Calculated properties

We ran MS-PBEl on MoPt2-type VNi2 ([010], [100] shear strain component = +1.5%) and found that its theoretical bandgap is 0.00 eV.
When Cr4Zn2CN [P-3m1] is calculated with BLYP, the theoretical bandgap is 0.00 eV.
We ran HSE12 on MgV2O5 (magnesium vanadium oxide) [Cmcm] ([001] axis strained uniaxially by +2.4%) and found that its theoretical bandgap is 4.25 eV.
We ran rVV10 on ZrPtS4 (zirconium platinum sulfide) [P2/m] ([001] axis strained uniaxially by +1%) and found that its theoretical bandgap is 0.62 eV.
When Y2IrPd3 [R-3m] (at 12 GPa) is calculated with r2SCAN+SOC, the theoretical bandgap is 0.00 eV.
We ran vdW-DF on PtTeSe [P-3m1] and found that its theoretical bandgap is 0.00 eV.
We ran DFT-PBEsol on the Pd-Ni compound PdNi5 [P-62m] and found that its theoretical bandgap is 0.00 eV.
When the Ta-Mo-Fe compound Ta2MoFe [Fm-3m] is calculated with MN15-L, the theoretical bandgap is 0.00 eV.
We ran N12 on Zr2V4Mo2Si3Ge [C2] and found that its theoretical bandgap is 0.00 eV.
We ran OFR2 on InGaAs2 (indium gallium arsenide) [Fd-3m] and found that its theoretical bandgap is 0.00 eV. When Ga0.5In0.5As (alloy) is measured, the band gap is 0.8 eV (polycrystal, 100 K, direct, n = 5e16 to 2.5e18 cm-3, photoconductivity).
When Ca2SnO4 (calcium tin oxide) [I4/mmm] is calculated with GW (G0W0@r2SCAN), the theoretical bandgap is 5.06 eV. Measurements on Ca2SnO4 (Pbam) find a band gap of 5.05 eV.
When InGaMgO4 (indium gallium magnesium oxide) [R3m] (ε_biax = -1.6% in the (0001) plane) is calculated with DFT-PBEsol, the theoretical bandgap is 2.19 eV.
We ran B1WC on Bi2S2Se [R3m] and found that its theoretical bandgap is 1.02 eV.
When LaYO3 (lanthanum yttrium oxide) [R-3] (ε_biax = +0.75% in the (11-20) plane) is calculated with DD-PBE0, the theoretical bandgap is 6.23 eV.
When the Re-Ir compound Re3Ir [Pm-3m] (ε_biax = +2% in the (001) plane) is calculated with DFT (LDA), the theoretical bandgap is 0.00 eV.
When HfTi2C4 [Immm] (on the lattice of HfTi2B4) is calculated with SCAN+rVV10, the theoretical bandgap is 0.00 eV.
We ran TM on SrGa2P2 (strontium gallium phosphide) [P6_3/mmc] (remark: doubtful: the gap is so narrow that the bands may be crossed or inverted) and found that its theoretical bandgap is 0.12 eV.
When ZnTe [P6422] (-2.4% biaxial strain in the (11-20) plane) is calculated with QSGW, the theoretical bandgap is 1.70 eV. As measured, unstrained ZnTe (F-43m) has a band gap of 2.26 eV.
We ran HLE16 on CuNbO3 (copper niobium oxide) [P2_1/c] and found that its theoretical bandgap is 0.91 eV. In experiments on CuNbO3 (C2/m), the band gap is 2.0 eV (approximate value).
We ran DFT-r2SCAN on SrAg2SnSe4 (strontium silver tin selenide) [I-42m] (fixed CaAg2SnSe4 cell) and found that its theoretical bandgap is 1.07 eV.
When C2H4Sb4 [P2_1/c] is calculated with HSE12s, the theoretical bandgap is 0.00 eV.
When open-framework Si (Si24) [Cmcm] ([010], [100] shear strain component = +2.25%) is calculated with N12, the theoretical bandgap is 0.53 eV. Experimentally, unstrained Si (Si24, orthorhombic, Cmcm) has a band gap of 1.3 eV (direct, approximate value).
We ran SOGGA11 on Ag12NiIn3 [P4/mmm] (-1.2% uniaxial strain along [001]) and found that its theoretical bandgap is 0.00 eV.
We ran N12 on C6N12O16 [P21/c] (at 1 GPa) and found that its theoretical bandgap is 2.71 eV.